Simulation summary

Q: What does LDA give for a sheet of orthorhombic GeS (Pnma) (3 layers)?
A: The E_vac − E_CBM is 3.8 eV.
In experiments on GeS (Pnma), the electron affinity is 4.11 eV (photoemission ionisation energy minus band gap).

Task: estimate the PW91 result for ordered Sn₀.₁Si₀.₄Ge₀.₅ (Cm, #8).
Answer: density of states within about 0.4 eV of the Fermi energy 0.069 states/eV per atom

Q: What does rev-vdW-DF2 give for the (110) surface of MgO (Fm-3m) (4.5 Å film)?
A: The surface energy is 2.7 J/m2.
Measurements on MgO (Fm-3m) find a mean surface energy of 1 J/m² (298 K).

Task: estimate the HSE06 result for the (010) surface of Na3In2CoO6 (C2/m) (9.4 Å film).
Answer: computed minimum direct band gap 2.929 eV

Task: estimate the PBE0@PBE result for the (1 0 0) B₂AlN₃ surface (I4̄m2, #119) (5.4 Å thick film).
Answer: E_vac − E_CBM 2.8 eV

Q: What does PBE give for Sb substituting for Si in α-MoSi2 (I4/mmm) (1 in 18)?
A: The density of states within about 0.4 eV of the Fermi energy is 0.164 states/eV per atom.

Task: estimate the r2SCAN result for I substituting for Te (next to 1 Cd and 3 Zn) in CdZnTe2 (R3m) (25% I).
Answer: lattice parameter a 4.614 angstrom, unit-cell parameter c 44.40 angstrom, ⟨d⟩ from the doped site to its 4 NNs 2.888 angstrom and relative change in mean atomic volume 7.120 %

Q: What does LDA give for Na₂Ba₆BiSbO₁₂ (R3̄, #148)?
A: The average electron effective mass is 0.65 m0.

Q: What does PBEsol give for ordered NaGaSi₀.₅Ge₁.₅O₆ (P1, #1)?
A: The ΔH_mix relative to NaGaSi₂O₆ (C2/c) and NaGaGe₂O₆ (C2/c) is 2.493 meV per atom.

Q: What does PBEsol give for a 2D slab of Ga₆SeS₅ (remark: doubtful)?
A: The E_vac − E_CBM is 4.0 eV.

Task: estimate the PBEsol result for the (1 0 0) In₂GaP₃ surface (Imm2, #44) (8.1 Å thick film).
Answer: E_vac − E_CBM 4.0 eV

Q: What does TPSS give for Pb2SSe (P3m1) (remark: doubtful: it includes the strain energy of another functional's geometry)?
A: The ΔH_f is -0.5 eV/atom.

Task: estimate the PBE result for the (0 1 0) PtPdSi₂ surface (P2₁/m, #11) (5.4 Å thick film).
Answer: mean nearest-neighbor separation 2.406 angstrom, separation of the film's two opposite outermost atomic planes 3.412 angstrom and shortest interatomic distance 2.384 angstrom

Task: estimate the r2SCAN result for the (0 1 0) Ti₃CrCN₃ surface (Cm, #8) (4.5 Å thick film) (remark: doubtful).
Answer: workfunction 3.8 eV

Task: estimate the PBEsol result for the (0 0 1) Na₂CdSnS₄ surface (I4̄2m, #121) (13.1 Å thick film).
Answer: ionization potential 6.2 eV

Q: What does PBE+D3(BJ)-ATM give for the (101̄0) 1T-PtTe₂ surface (10.5 Å thick film)?
A: The surface energy is 0.8 J/m2.